{"formula": "SiTe4", "sg": "P-4, no. 81", "xc": "HSE06", "calculated minimum direct band gap [eV]": 1.03}
{"formula": "Nb2VCrAs4", "sg": "P2/m", "case": "(110) surface", "xc": "r²SCAN", "surface energy σ [J/m²]": 1.24}
{"formula": "In2ZnAs2Te", "sg": "Pmn2_1, no. 31", "xc": "r²SCAN", "density [g/cm^3]": 5.55, "ΔE vs. competing phases [meV/atom]": 6}
{"formula": "NbSeF2", "sg": "Cmmm", "xc": "r²SCAN", "net magnetization [μB per atom]": 0.00}
{"formula": "Bi2Zn2Mn3In4Te8", "sg": "P-3m1", "xc": "HSE06", "calculated band gap [eV]": 0.00}
{"formula": "KAl2IrO6", "sg": "P312", "xc": "r²SCAN+rVV10", "density [g/cm^3]": 4.55, "ΔE vs. competing phases [meV/atom]": 112, "cohesive energy per atom [eV per atom]": 5.51}
{"formula": "Cr5LiAs6", "sg": "Pnnm, no. 58", "xc": "r²SCAN", "G-modulus [GPa]": 56, "Young modulus [GPa]": 139}
{"formula": "PdFeSbO5", "sg": "P-1, no. 2", "xc": "r²SCAN+U+rVV10", "volume [Å^3/atom]": 12.0}
{"formula": "Sr5GeP2", "sg": "P2_1/c, no. 14", "xc": "HSE06", "volume [Å^3/atom]": 33.1}
{"formula": "InMo3F12", "sg": "R-3", "case": "(10-17) surface", "xc": "r²SCAN", "remark": "may be polar", "surface energy σ [J/m²]": 0.87}
{"formula": "needle-like strontium hafnium selenide", "sg": "Pnma, no. 62", "xc": "DD-r²SCANH with spin-orbit coupling", "calculated band gap [eV]": 1.73}
{"formula": "GeMoSe5", "sg": "P1, no. 1", "xc": "r²SCAN+rVV10", "volume [Å^3/atom]": 26.9}
{"formula": "Mn2Y2Te5", "sg": "C2/m, no. 12", "xc": "r²SCAN+rVV10", "volume [Å^3/atom]": 29.8}
{"formula": "Bi2Au3KCs2", "sg": "P2_1/m, no. 11", "xc": "r²SCAN", "formation energy [eV per atom]": -0.45}
{"formula": "Al16Os7Sc6(111) slab", "sg": "Fm-3m, no. 225", "xc": "r²SCAN", "surface energy σ [J/m²]": 1.85}
{"formula": "Ni9Ti2Hf", "sg": "P6_3/mmc, no. 194", "xc": "r²SCAN", "G-modulus [GPa]": 101, "Young modulus [GPa]": 260}
{"formula": "Li2VSiO5 (lithium vanadyl silicate)", "sg": "P4/nmm, no. 129", "xc": "r²SCAN+U", "maximum local magnetic moment [Bohr magnetons]": 0.71, "net magnetization [T]": 0.00, "energy of the lowest non-ferromagnetic order relative to the ferromagnetic state [meV per magnetic atom]": -1, "experimental value": "ordered moment 0.63 μB (for V, 1.44 K, neutron powder diffraction)"}
{"formula": "NbYO3", "sg": "P2_1, no. 4", "xc": "r²SCAN", "volume [Å^3/atom]": 12.6}
{"formula": "NbO(PO4) (niobyl phosphate)", "sg": "Pnma, no. 62", "xc": "r²SCAN", "volume [Å^3/atom]": 13.1, "experimental value": "volume 14.25 Å³/atom (diffraction)"}
{"formula": "Ba2LuO5", "sg": "Cm, no. 8", "xc": "r²SCAN", "formation energy [eV per atom]": -2.63}
{"formula": "Fe16Nb15Sb16", "sg": "P-42m, no. 111", "xc": "r²SCAN", "G-modulus [GPa]": 79, "Young modulus [GPa]": 203}
{"formula": "In2SiO5", "sg": "C2/m, no. 12", "xc": "r²SCAN", "density [g/cm^3]": 4.87, "ΔE vs. competing phases [meV/atom]": 107, "cohesive energy per atom [eV per atom]": 5.16}
{"formula": "Ru3Sr4NaO12", "sg": "P2_1/c, no. 14", "xc": "r²SCAN", "formation energy [eV per atom]": -2.07}
{"formula": "MgGe2Se5", "sg": "I-42d", "xc": "r²SCAN+rVV10", "net magnetization [μB per atom]": 0.00}